First-principles data

DFT-PBEsol gives orthorhombic Al$_{3}$PAsSb [Imm2] (lattice parameters set to Ga$_{3}$PAsSb values) a Voigt–Reuss–Hill shear modulus of 36.37 GPa, an E$_{Hill}$ of 93.82 GPa, a VRH Poisson's ratio of 0.290, a longitudinal wave velocity of the polycrystalline aggregate of 5.826 km/s and an isotropic aggregate V$_{S}$ of 3.170 km/s. When LiC (Immm) is measured, a = 3.656, b = 4.834, c = 5.442 Å (single crystal, powder X-ray diffraction, on the paper's own axes) and the density is 1.3 g/cm³ (orthorhombic). DFT-PBEsol gives orthorhombic LiC [Immm] a lattice parameter a of 3.573 Å, a length of lattice vector b of 4.808 Å, a unit cell dimension c of 5.306 Å, a D$_{calc}$ of 1.381 g/cm^3, a nearest-neighbor distance averaged over all atoms of 1.719 Å and a smallest first-neighbour distance of carbon of 1.259 Å. Measurements on SiO2 (amorphous) find an electron mass of 0.5 m_e (film, tunnelling effective mass, thermally grown thin oxide, Fowler-Nordheim tunnelling). DFT-PBE gives tetragonal SiO$_{2}$ [I4/mmm] (under an applied pressure of 6 GPa) a conduction-band effective mass of 0.62 m0. DFT-PBEsol gives monoclinic HfPtS$_{4}$ [P2/m] (remark: doubtful: it includes the strain energy of another functional's geometry) a formation energy per atom of -0.92 eV per atom. LDA (VWN) predicts that cubic PtFeNi$_{6}$ [Fm$\bar{3}$m] has a total magnetic moment per atom of 0.86 μB per atom. DFT-PBE gives triclinic Li$_{2}$CuW$_{2}$O$_{8}$ [P$\bar{1}$] (uniaxially strained by +3% along [100]) a d$_{max}$ from Li to its first coordination shell of 2.150 Å and a mean transverse normal strain of -0.465 %. DFT-PBEsol gives monoclinic Sb$_{2}$ScAlO$_{6}$ [C2/m] a V/N of 12.4 A^3/atom. vdW-DF-cx gives tetragonal Mg$_{3}$Cd$_{2}$O$_{5}$ [I4/mmm] ((100) plane strained biaxially by +1.2%) a conduction-band effective mass of 0.21 m0. PET-OMat-S (machine-learned potential) gives monoclinic Au$_{3}$PdSn$_{4}$ [P2/m] (uniaxially strained by +2% along [100]) a strain energy per atom of 2.223 meV per atom and a uniaxial stress (tension positive) of 1.470 GPa. PET-OMat-S (machine-learned potential) predicts that Li4GeSiTe6 [Cm] (remark: without LO-TO splitting) has an ω$_{max}$(Γ) of 374 cm^-1. MACE-MPA-0 (machine-learned potential) predicts that tetragonal La$_{2}$CoTiS$_{6}$ [P4/mmm] has a bulk modulus of 82 GPa. optB88-vdW predicts that HfMoN2 [P-6m2] (+0.5% biaxial strain in the (11-20) plane) has a V/N of 10.9 A^3/atom. DFT-PBEsol predicts that rhombohedral Fe$_{2}$PBr [R$\bar{3}$m] has a formation energy per atom of -0.17 eV per atom. DFT-PBE predicts that monoclinic ZrSi$_{2}$N$_{4}$ [Pm] (uniaxially strained by -2.4% along [010]) (remark: doubtful) has a hole effective mass (harmonic mean over directions) of 1.403 m0. PET-MAD-S 1.6 (machine-learned potential) predicts that trigonal Ti$_{3}$V$_{3}$Al$_{2}$C$_{4}$ [P$\bar{3}$m1] has a Voigt–Reuss–Hill shear modulus of 129.9 GPa, an E$_{Hill}$ of 305.1 GPa, an elastic tensor component C$_{11}$ of 313.7 GPa, an elastic tensor component C$_{12}$ of 60.29 GPa, an elastic tensor component C$_{13}$ of 86.22 GPa and an elastic tensor component C$_{33}$ of 314.1 GPa. GW (G0W0@PBE) gives trigonal GaAl$_{2}$PAs$_{2}$ [P3m1] ((0001) plane strained biaxially by +1%) a calculated E$_{g}$ of 1.84 eV. DFT-PBEsol predicts that monoclinic Fe$_{2}$InP [P2$_{1}$] has a formation energy per atom of -0.09 eV per atom. CHGNet 0.3.0 (machine-learned potential) gives tetragonal YSc$_{2}$N$_{3}$ [I4/mmm] ((110) plane strained biaxially by -1.5%) a V/N of 12.6 A^3/atom. r2SCAN+rVV10 predicts that Sb2Te3 [R-3m] (+3% biaxial strain in the (0001) plane) has a lowest q = 0 optical phonon frequency ν$_{opt}$ (minus sign if imaginary) of 45.16 cm^-1. HSE06@PBE gives Li2IrO3 [C2/m] a total magnetic moment per atom of 0.17 μB per atom. r2SCAN+rVV10 predicts that monoclinic Ge$_{3}$Hf$_{3}$N$_{8}$ [C2] has a hole effective mass (harmonic mean over directions) of 0.942 m0. AM05 gives HfCrSb2 [P-3m1] (remark: not the ground state) a density of states N(E) averaged over approximately E$_{F}$ ± 0.2 eV of 0.625 states/eV per atom, a Fermi-surface average of v$_{F}$ of 3.480 10⁵ m/s, a spin polarization P close to the Fermi level of 27.65 % and a largest atomic spin magnetic moment of 2.675 μB. DFT-r2SCAN predicts that In7AlN8 [Cm] has a lattice parameter a of 11.27 Å, a length of lattice vector b of 6.975 Å, a unit cell dimension c of 8.253 Å, a D$_{calc}$ of 6.589 g/cm^3, a nearest-neighbor distance averaged over all atoms of 2.071 Å and a conventional unit cell angle β of 132.9 degrees. DFT (LDA) gives orthorhombic Ag$_{5}$PS$_{4}$Cl$_{2}$ [Amm2] ((010) plane strained biaxially by +0.8%) a conduction-band effective mass of 0.23 m0. DFT-PBEsol predicts that trigonal CdZnS$_{2}$ [P3m1] ((0001) plane strained biaxially by +2%) has a V/N of 22.4 A^3/atom. DFT-PBEsol gives cubic NiCu$_{2}$ [Fm$\bar{3}$m] a Voigt–Reuss–Hill shear modulus of 8.13 GPa, an E$_{Hill}$ of 23.93 GPa, an elastic tensor component C$_{11}$ of 142.3 GPa, an elastic tensor component C$_{12}$ of 134.8 GPa, an elastic tensor component C$_{44}$ of 13.59 GPa and a VRH Poisson's ratio of 0.471. optB88-vdW predicts that a sheet of PtSSe has a density of states N(E) averaged over approximately E$_{F}$ ± 0.2 eV of 0.893 states/eV per atom. AM05 gives tetragonal Co$_{3}$Au$_{3}$PdZn [P4mm] (lattice parameters set to Co$_{3}$Pt$_{3}$PdZn values) a total magnetic moment per atom of 0.66 μB per atom. As measured, Ca2NiWO6 (P21/c) has an ordered moment of 1.94 μB (for Ni, at 10 K, by neutron diffraction, on a powder). mBJ gives tetragonal Ca$_{2}$NiWO$_{6}$ [I4/m] (lattice parameters set to Sr$_{2}$NiWO$_{6}$ values) a largest atomic spin magnetic moment of 1.814 μB. In experiments on MgTiO3 (R3c), a = 5.077, c = 13.716 Å (LiNbO3-type, quenched from 21 GPa and 1600 °C, measured at ambient pressure, powder X-ray diffraction). In experiments on MgTiO3 (R-3), the density is 3.91 g/cm³ (single crystal, synthetic crystals, specific gravity). DFT-PBEsol gives lithium niobate-type MgTiO$_{3}$ a D$_{calc}$ of 3.929 g/cm^3, a nearest-neighbor distance averaged over all atoms of 1.890 Å, a lattice parameter a of 5.068 Å, a unit cell dimension c of 13.70 Å and a ⟨d⟩ from the Mg site to its 6 NNs of 2.093 Å. DFT-PBEsol predicts that tetragonal K$_{3}$TaO$_{8}$ [I$\bar{4}$2m] (under biaxial strain of +1.6% in the (001) plane, other dimensions fixed) has a strain energy per atom of 1.873 meV per atom and an average of the two in-plane principal stresses (tension taken as positive) of 1.577 GPa. MACE-MPA-0 (machine-learned potential) gives hexagonal MgNb$_{2}$ [P6$_{3}$/mmc] (remark: without LO-TO splitting) an ω$_{max}$(Γ) of 326 cm^-1.